Simulation summary

trigonal Co$_{2}$Al$_{2}$Ge (cobalt aluminum germanide) (space group #164)
functional: PBEsol
D(E) averaged from about 0.4 eV below to about 0.4 eV above E$_{F}$: 0.610 states/eV per atom

trigonal intermetallic Mg$_{3}$RhPt$_{2}$ (space group #164), $\mathrm{Cd_{Mg}}$ (next to 4 Pt and 4 Rh), 1 of 24 replaced
functional: HSE06
D(E) averaged from about 0.4 eV below to about 0.4 eV above E$_{F}$: 0.175 states/eV per atom

orthorhombic intermetallic Co$_{5}$NiCu$_{2}$ (space group #25), $\mathrm{Fe_{Co}}$ (next to 8 Co and 4 Cu), 1 of 20 replaced
functional: HISS
D(E) averaged from about 0.4 eV below to about 0.4 eV above E$_{F}$: 0.209 states/eV per atom
spin polarization near E$_{F}$: 1.61 %
M$_{tot}$ per cell: 42.84 μ_B
largest atomic spin magnetic moment: 3.391 μ_B

tetragonal Ti$_{5}$Se$_{4}$ (titanium selenide) (space group #87)
functional: PBEsol
D(E) averaged from about 0.4 eV below to about 0.4 eV above E$_{F}$: 0.739 states/eV per atom

AlB2-type titanium diboride (space group #191), $\mathrm{Cd_{Ti}}$, 1 of 8 replaced
functional: HSE12s
D(E) averaged from about 0.4 eV below to about 0.4 eV above E$_{F}$: 0.140 states/eV per atom

rhombohedral WRu$_{3}$Ge$_{4}$ (tungsten ruthenium germanide) (space group #146)
functional: HSE06
D(E) averaged from about 0.4 eV below to about 0.4 eV above E$_{F}$: 0.414 states/eV per atom

monoclinic intermetallic AgZnBi (space group #12), $\mathrm{Sb_{Zn}}$, 1 of 8 replaced
functional: r²SCAN
D(E) averaged from about 0.4 eV below to about 0.4 eV above E$_{F}$: 0.285 states/eV per atom

LaPt4Zn6 (space group P-6m2), neutral Pt vacancy (10-fold site), 33-atom cell
functional: N12
D(E) averaged from about 0.4 eV below to about 0.4 eV above E$_{F}$: 0.391 states/eV per atom

orthorhombic Mn$_{6}$B$_{2}$Si (space group #71)
functional: SOGGA
D(E) averaged from about 0.4 eV below to about 0.4 eV above E$_{F}$: 1.106 states/eV per atom

trigonal SrAlSi$_{2}$ (strontium aluminum silicide) (space group #164), $\mathrm{Sn_{Al}}$, Sn doping level: 12.5%
functional: WC
D(E) averaged from about 0.4 eV below to about 0.4 eV above E$_{F}$: 0.225 states/eV per atom

tetragonal intermetallic ScTi$_{2}$Al$_{4}$ (space group #139), $\mathrm{Sc_{i}}^{0}$, 28-site supercell
functional: PBEsol
D(E) averaged from about 0.4 eV below to about 0.4 eV above E$_{F}$: 0.809 states/eV per atom

LaIrGe (space group P63/mmc), neutral Ir-on-Ge antisite, 24-atom cell
functional: HSE06
D(E) averaged from about 0.4 eV below to about 0.4 eV above E$_{F}$: 0.588 states/eV per atom

BaAgAlH6 (space group F-43m), neutral Al interstitial, 36-atom cell
functional: vdW-DF
D(E) averaged from about 0.4 eV below to about 0.4 eV above E$_{F}$: 0.073 states/eV per atom

tetragonal Cs$_{2}$IrFCl$_{5}$ (space group #107)
functional: PBEsol
D(E) averaged from about 0.4 eV below to about 0.4 eV above E$_{F}$: 0.612 states/eV per atom
spin polarization near E$_{F}$: -39.82 %
largest atomic spin magnetic moment: 0.486 μ_B

tetragonal intermetallic ZrZnGa$_{2}$ (space group #123), $\mathrm{V_{Zr}}^{0}$, 32-site supercell
functional: vdW-DF2
D(E) averaged from about 0.4 eV below to about 0.4 eV above E$_{F}$: 0.327 states/eV per atom

tetragonal LiRaAgAs$_{2}$ (lithium radium silver arsenide) (space group #119), $\mathrm{S_{As}}$, 1 of 10 replaced
functional: r²SCAN
D(E) averaged from about 0.4 eV below to about 0.4 eV above E$_{F}$: 0.202 states/eV per atom

Ba2Mg4Sn3Ge (space group C222), Au substituting for Mg (site 3 of 3), 1 in 12
functional: HSE06
D(E) averaged from about 0.4 eV below to about 0.4 eV above E$_{F}$: 0.262 states/eV per atom

tetragonal Hf$_{4}$NbC$_{4}$ (hafnium niobium carbide) (space group #87)
functional: r²SCAN
D(E) averaged from about 0.4 eV below to about 0.4 eV above E$_{F}$: 0.377 states/eV per atom

Co2FeSi (space group Fm-3m)
functional: r²SCAN
D(E) averaged from about 0.4 eV below to about 0.4 eV above E$_{F}$: 0.311 states/eV per atom
spin polarization near E$_{F}$: -11.02 %
largest atomic spin magnetic moment: 3.124 μ_B
measured: ordered moment 2.6 μB (L2_1 full Heusler, for Fe, 300 K, XMCD at L2)

Ta4Nb2Si2C7P (space group P3m1), far pair
functional: OFR2
D(E) averaged from about 0.4 eV below to about 0.4 eV above E$_{F}$: 0.422 states/eV per atom

Y8GaAl2 (space group P-1), neutral Y vacancy (next to 3 Al, 1 Ga and 7 Y), 33-atom cell
functional: r²SCAN
D(E) averaged from about 0.4 eV below to about 0.4 eV above E$_{F}$: 0.971 states/eV per atom

monoclinic GeSi$_{4}$C$_{2}$ (space group #8)
functional: GFN1-xTB (tight binding)
D(E) averaged from about 0.4 eV below to about 0.4 eV above E$_{F}$: 0.184 states/eV per atom

trigonal intermetallic Ti$_{2}$TaMo$_{3}$ (space group #156), $\mathrm{Ti_{Ta}}^{0}$, 36-site supercell
functional: TASK
D(E) averaged from about 0.4 eV below to about 0.4 eV above E$_{F}$: 0.917 states/eV per atom

tetragonal intermetallic La$_{2}$AgAl$_{7}$ (space group #99)
functional: HSE06
D(E) averaged from about 0.4 eV below to about 0.4 eV above E$_{F}$: 0.294 states/eV per atom